Task: estimate the HISS result for rhombohedral AlZn<sub>2</sub>Y<sub>4</sub>In in R-3m.
Answer: calculated band gap 0.00 eV

Task: estimate the HSE06 result for trigonal SrGe<sub>2</sub>Te<sub>3</sub> in P-3m1.
Answer: calculated band gap 1.57 eV

Task: estimate the PBEsol result for rhombohedral AlSc<sub>2</sub>YO<sub>6</sub> in R3.
Answer: static permittivity 16.4

Q: What does vdW-DF-C09 give for AuGa2AlSb4 in C2/m?
A: The energy of formation is 0.05 eV/atom.

Task: estimate the SCAN+rVV10 result for trigonal Zn<sub>3</sub>CdSSe<sub>3</sub> in P3m1.
Answer: volume 22.9 Å³/atom

Task: estimate the PBEsol result for tetragonal Ti<sub>4</sub>N<sub>5</sub> in I4/m.
Answer: lowest optical phonon at the zone centre (negative if imaginary) 134.8 cm⁻¹

Task: estimate the N12 result for cubic AgY<sub>2</sub>Cd in Fm-3m (remark: without LO-TO splitting).
Answer: top optical phonon 141 cm-1

Q: What does r²SCAN+D3(BJ) give for rhombohedral AlScBi<sub>2</sub>O<sub>6</sub> in R3 (remark: without LO-TO splitting)?
A: The top optical phonon is 723 cm-1.

Q: What does rVV10 give for monoclinic PdTeSe<sub>4</sub> in C2/m (remark: without LO-TO splitting)?
A: The top optical phonon is 212 cm-1.

Task: estimate the SevenNet-l3i5 (machine-learned potential) result for tetragonal ZnCu<sub>2</sub>GeTe<sub>4</sub> in I-4 (-2% uniaxial deformation along [100]).
Answer: lowest optical phonon at the zone centre (negative if imaginary) 50.45 cm⁻¹

Task: estimate the PET-MAD-S 1.6 (machine-learned potential) result for hexagonal close-packed Ti (-2% uniaxial deformation along [0001]).
Answer: energy relative to the unstrained cell 3.459 meV/atom and uniaxial stress, positive in tension -3.225 GPa

Q: What does LDA+SOC give for rhombohedral Ga<sub>2</sub>In in R-3m?
A: The density of states within about 0.2 eV of the Fermi level is 0.375 states/eV per atom and the mean Fermi velocity is 10.75 10⁵ m/s.

Task: estimate the revTPSS result for tetragonal HfSrO<sub>3</sub> (ε<sub>biax</sub> = -0.75% in the (110) plane).
Answer: calculated smallest direct gap 4.248 eV
Experiment gives HfSrO3 (Pnma) a band gap of 6.1 eV (film, spectroscopic ellipsometry).

Task: estimate the PBEsol result for C40 VSi<sub>2</sub> (-2.4% uniaxial deformation along [11-20]).
Answer: lowest optical phonon at the zone centre (negative if imaginary) 156.6 cm⁻¹

Task: estimate the PET-MAD-S 1.6 (machine-learned potential) result for CaTaN2 in R-3m.
Answer: bulk modulus 208 GPa

Task: estimate the N12 result for tetragonal AuCs<sub>3</sub>Br<sub>2</sub> in I4/mmm (remark: without LO-TO splitting).
Answer: top optical phonon 71 cm-1